crystal & symmetry & case & functional & remark & result & observed \\
\hline
CsSnBr3 & Pm-3m & in the CsSnI3 lattice & DFT-LDA & - & Voigt–Reuss–Hill shear modulus 7.01 GPa; Young's modulus E in the Hill approximation 17.67 GPa; single-crystal elastic constant C11 30.79 GPa; single-crystal elastic constant C12 3.05 GPa; single-crystal elastic constant C44 4.27 GPa & - \\
Cu2Nb4O11 & C2/m & - & SevenNet-0+D3(BJ) (machine-learned potential) & - & heat of formation -2.1 eV per atom & - \\
WS2 & P63/mmc & +2.4% (0001) biaxial strain, out-of-plane dimension fixed & optB86b-vdW & - & strain energy Es 17.95 meV per atom; average in-plane stress (tensile positive) 6.521 GPa & - \\
Na2LiBi3S6 & P2/m & - & PET-MAD-S 1.6 (machine-learned potential) & - & lowest zone-center optical phonon frequency (negative if imaginary) -152.7 1/cm & - \\
Ge5SiP6 & Cm & uniaxial [100] strain of -1.2% & DFT-LDA & doubtful: the gap is so narrow that the bands may be inverted & average electron effective mass 0.26 m_e & - \\
TiIrO4 & Pmmm & - & DFT (PBE) & - & distance from O to its farthest first-shell neighbor 2.016 Å & - \\
La2CuZrS6 & Fm-3m & - & SevenNet-0 (machine-learned potential) & without LO-TO splitting & highest optical phonon frequency at Γ 488 1/cm & - \\
C54 TiSi2 & - & -2% equibiaxial strain in (001) & DFT-LDA & - & cell volume per atom 13 A^3/atom & unstrained TiSi2 (Fddd): volume = 14.14 Å³/atom (diffraction) \\
InP & - & - & DFT (PBEsol) & - & a-axis lattice constant 5.869 Å; theoretical density 4.789 g/cm^3; mean NN distance 2.542 Å; shortest In nearest-neighbour distance 2.542 Å; distance from In to its farthest first-shell neighbor 2.542 Å & a = 5.86 Å (cubic), density = 4.81 g/cm³ (cubic, 300 K) \\
double perovskite La2CoRuO6 & - & - & PBE+U & - & net spin moment 0.1 μB/atom & - \\
ZnSiO3 & Ibam & uniaxial [100] strain of +0.75% & DFT (PBEsol) & - & distance from Si to its farthest first-shell neighbor 1.631 Å; mean transverse normal strain -0.314 % & - \\
WSeTe & - & nanosheet, uniaxially strained by +1.5% along a shortest lattice vector & CHGNet 0.3.0 (machine-learned potential) & without LO-TO splitting & highest optical phonon frequency at Γ 232 1/cm & - \\
Sc5In2N7 & R-3m & - & DFT (PBE) & - & average electron effective mass 0.34 m_e & - \\
MnAl2B6 & C2/m & - & MACE-MPA-0 (machine-learned potential) & without LO-TO splitting & highest optical phonon frequency at Γ 800 1/cm & - \\
ZnO & - & - & PBE+D3(BJ) & - & cell volume per atom 12 A^3/atom & volume = 11.90 Å³/atom (298 K, diffraction) \\
Li2NbBiO6 & R3 & +4.5% equibiaxial strain in (0001) & optB88-vdW & doubtful & average electron effective mass 0.72 m_e & - \\
BaPbZr2O6 & Amm2 & - & HSE06@PBE & - & calculated direct band gap 5.102 eV & - \\
Al3PAsSb & P3m1 & - & DFT (PBEsol) & - & Debye temperature (elastic) 370.4 K & - \\
SnGeSiN4 & Pm & - & PET-OMat-S (machine-learned potential) & - & bulk modulus B 145 GPa & - \\
Si & - & - & DFT (PBE) & - & cell volume per atom 20 A^3/atom & volume = 20.02 Å³/atom (diffraction) \\
WSnS3Se & P3m1 & - & r2SCAN+rVV10 & - & electronic density of states near the Fermi level (within about 0.2 eV) 0.248 states/eV per atom & - \\
WVO4 & Cmmm & ferromagnetic (110) sheets with alternating magnetization & vdW-DF2 & - & net spin moment 0.0 μB/atom & - \\
rock-salt ScN & Fm-3m & - & DFT (PBE) & - & cell volume per atom 11 A^3/atom & volume = 11.39 Å³/atom (diffraction) \\
CoRh2CuAl8 & Cmmm & - & CHGNet 0.3.0 (machine-learned potential) & - & cell volume per atom 16 A^3/atom & - \\